Ru7Ir in I4/mmm, no. 139 | HSE06 (remark: doubtful: it includes the strain energy of another functional's geometry) | ΔHf 0.09 eV per atom
FeIrMnGa in F-43m, no. 216 | optB88-vdW (remark: doubtful: it includes the strain energy of another functional's geometry) | ΔHf -0.15 eV per atom
TaB2 (tantalum diboride) in R-3m, no. 166 | HSE06 (remark: doubtful: it includes the strain energy of another functional's geometry) | ΔHf -0.74 eV per atom [expt.: TaB2 (P6/mmm): formation enthalpy = -209.3 kJ/mol (298 K)]
Zn3Cu2O5 in Immm, no. 71 | r2SCAN | ΔHf -0.95 eV per atom
In2Al4AsPSb4 in Cm, no. 8 | r2SCAN | ΔHf -0.27 eV per atom
CaGeP2O8 in C2/c, no. 15 | r2SCAN (remark: doubtful: it includes the strain energy of another functional's geometry) | ΔHf -2.57 eV per atom
RuGa2 in P4/mmm, no. 123 | PBEsol | ΔHf -0.25 eV per atom [expt.: RuGa2 (Fddd): formation enthalpy = -123 kJ/mol (give or take 0.017, by direct synthesis calorimetry)]
SrZnSn2 in Cmcm | r2SCAN | ΔHf -0.45 eV per atom
Ni6AlGaSi4 in P6/mmm, no. 191 | r2SCAN | ΔHf -0.48 eV per atom
Al6N5As in R3, no. 146 | PET-OMAD-S (machine-learned potential) | ΔHf -1.10 eV per atom
Mg6Co2Ag in P-3m1, no. 164 | MS2 (remark: doubtful: it includes the strain energy of another functional's geometry) | ΔHf 0.03 eV per atom
Hf4Pd2AgAu5 in I4mm, I4mm order with 10% unlike pairs | MACE-MPA-0 (machine-learned potential) | ΔHf -0.61 eV per atom
Ti3V3Ir2 in R32, no. 155 | RPA@r2SCAN | ΔHf -0.53 eV per atom
Ba2CdAs2 in Ibam, no. 72 | r2SCAN | ΔHf -1.13 eV per atom
Ba2IrNiO6 in Fm-3m, no. 225 | PBEsol | ΔHf -1.72 eV per atom
Ti4CoCu3 in I4mm | r2SCAN | ΔHf -0.10 eV per atom